formula & space group & case & functional & remark & average volume per atom [Å³ per atom] & measured \\
\hline
Li$_3$Ag$_2$F$_5$ & Immm & +0.8% biaxial strain in the (001) plane & PET-MAD-S 1.6 (machine-learned potential) & - & 10.7 & - \\
CrB & Cmcm & - & DFT (PBEsol) & - & 8.1 & volume = 8.50 Å³/atom (diffraction) \\
Ag2CuSn & Pmn21 & at 5 GPa & SevenNet-0 (machine-learned potential) & - & 16.9 & - \\
GeCSe$_4$ & C2 & - & SevenNet-l3i5 (machine-learned potential) & - & 28.2 & - \\
LiBiHf$_2$O$_6$ & P4/mmm & - & DFT (r2SCAN) & - & 13.5 & - \\
InBNAs & P3m1 & at 1 GPa & rev-vdW-DF2 & - & 14.6 & - \\
WMoSe$_4$ & P$\bar{6}$m2 & -3.6% biaxial strain in the (0001) plane & GFN1-xTB (tight binding) & doubtful: it relaxed to a cell whose proportions differ from the given one's by over 8% & 18.2 & - \\
wurtzite CdSe & P6$_3$mc & -1.6% biaxial strain in the (11-20) plane & PET-OMAD-S (machine-learned potential) & - & 27.8 & unstrained CdSe (P63mc): volume = 28.05 Å³/atom (diffraction) \\
YCu$_4$Al$_8$ & I4/mmm & +1% biaxial strain in the (100) plane & SevenNet-l3i5 (machine-learned potential) & - & 15.5 & - \\
GaBP$_2$ & P3m1 & - & vdW-DF-C09 & - & 16.0 & - \\
Bi$_2$S$_3$ & R$\bar{3}$m & -1.5% biaxial strain in the (0001) plane & r2SCAN+D4 & - & 25.9 & unstrained Bi2S3 (Pnma): volume = 25.35 Å³/atom (diffraction) \\
Sn$_2$Ge$_3$Si$_3$ & Cm & +0.8% uniaxial strain along [001] & MACE-MPA-0 (machine-learned potential) & - & 24.9 & - \\
BaFe$_2$HfO$_6$ & R3 & -3.6% biaxial strain in the (0001) plane & PET-OMat-S+D3(BJ) (machine-learned potential) & - & 12.0 & - \\
PbHg$_4$Se$_5$ & Imm2 & - & MACE-MPA-0 (machine-learned potential) & - & 32.9 & - \\
MgCdZnSe$_3$ & P3m1 & - & DFT (r2SCAN) & - & 25.8 & - \\
zinc-blende InP & F-43m & - & PBE+D4 & - & 25.6 & volume = 25.03 Å³/atom (diffraction) \\
GeS & P6$_3$mc & - & DFT (LDA) & - & 23.3 & GeS (Pnma): volume = 20.48 Å³/atom (diffraction) \\
rock salt YS & - & at 3 GPa & DFT (PBEsol) & - & 19.8 & YS (Fm-3m) at ambient pressure: volume = 20.65 Å³/atom (diffraction) \\
Fe$_2$Co$_3$Pt$_3$ & P4mm & -1% uniaxial strain along [100] & PET-OMat-S (machine-learned potential) & - & 13.0 & - \\
AlF3 & Pm-3m & -1% biaxial strain in the (001) plane & vdW-DF-cx & - & 11.8 & unstrained AlF3 (R-3c): volume = 10.92 Å³/atom (diffraction) \\
In$_3$GaN$_4$ & Pm & -2% biaxial strain in the (001) plane & DFT (PBEsol) & - & 14.1 & - \\
Cu2CdWO4 & I4mm & at 16 GPa & PET-MAD-S 1.6 (machine-learned potential) & - & 11.3 & - \\
GeZrO$_4$ & P4/mmm & - & DFT (PBEsol) & - & 10.1 & GeZrO4 (I41/a): volume = 10.41 Å³/atom (diffraction) \\
ZrTa4C5 & C2/m & +0.8% biaxial strain in the (001) plane & PET-MAD-S 1.6 (machine-learned potential) & - & 11.6 & - \\